First-principles data

Formula & Symmetry & Theory & Result & experimental value \\
\hline
orthorhombic BaMnF4 (barium manganese tetrafluoride) & Cmc21 & PBE+U & spin moment of Mn 4.21 μB & ordered moment 4.8 μB (for Mn, neutron diffraction) \\
α-calcium metal & - & PBE+D3 & magnetic moment 0.00 μB/atom & - \\
monoclinic CePO4 (cerous phosphate) & P21/c & DFT-HSE06 & calculated least direct gap 4.64 eV & - \\
Heusler Pd2HfGa & - & DFT-PBE & formation energy -0.72 eV/atom & - \\
C40 vanadium disilicide & - & r2SCAN0 & lattice constant a 4.494 Å; lattice constant c 6.278 Å & a = 4.56, c = 6.36 Å (C40) \\
tetragonal Co2B (dicobalt boride) & I4/mcm & r2SCAN+D4 & magnetic moment 0.88 μB/atom & saturation moment per atom 0.507 μB (Al2Cu type, bulk magnetic measurements) \\
vacancy-ordered double perovskite rubidium hexabromotellurate(IV) & - & DFT (LDA) & lattice constant a 10.429 Å & a = 10.713 Å (X-ray diffraction) \\
δ-molybdenum mononitride & P63mc & revPBE+D3 & bulk modulus 362 GPa & bulk modulus 345 GPa (powder, synchrotron X-ray diffraction in a diamond anvil cell) \\